Simulation summary

[DFT-PBE] chalcopyrite CuGaSe2 (I-42d): volume = 22.8 Å³/atom; vs experiment: volume 21.76 Å³/atom (293 K, diffraction)
[DFT (r2SCAN)] ordered Sc0.25Al0.75N (P3m1, No. 156): volume = 11.4 Å³/atom
[DFT-PBEsol] ordered Zr0.5Ti0.5W6 (Cmmm, No. 65): volume = 16.0 Å³/atom
[DFT-PBE] AuPb2Sn2 (Aea2, No. 41): volume = 28.4 Å³/atom
[DFT (LDA)] FeW3Co2Ni2 (Cmm2, No. 35): volume = 12.0 Å³/atom
[SevenNet-l3i5 (machine-learned potential)] SnHfSi2O8 (Cmmm): volume = 10.3 Å³/atom
[r²SCAN+rVV10] Ga2S3 (R-3, No. 148): volume = 18.5 Å³/atom; vs experiment: Ga2S3 (Cc): volume 21.34 Å³/atom (294 K, diffraction)
[DFT (r2SCAN)] TlSe-type TlS: volume = 26.8 Å³/atom; vs experiment: volume 25.76 Å³/atom (diffraction)
[DFT-PBE] CaZnHf2O4F4 (Cm, No. 8): volume = 12.0 Å³/atom
[MACE-MPA-0+D3(BJ) (machine-learned potential)] reidite (ZrSiO4) (I41/a): volume = 10.1 Å³/atom; vs experiment: volume 9.81 Å³/atom (diffraction)
[PET-OMAD-S (machine-learned potential)] TaW (Cmme): volume = 16.6 Å³/atom
[EAM (force field)] W3Re (R-3m, No. 166): volume = 15.1 Å³/atom
[DFT-PBEsol] CaPd2As2 (I4/mmm, No. 139): volume = 18.6 Å³/atom
[optB88-vdW] AuPTeI (Pmc21, No. 26): volume = 28.3 Å³/atom
[DFT-PBE] SrHF (F-43m, No. 216): volume = 16.7 Å³/atom
[PET-OMat-S (machine-learned potential)] FeCo2 (P-3m1): volume = 11.2 Å³/atom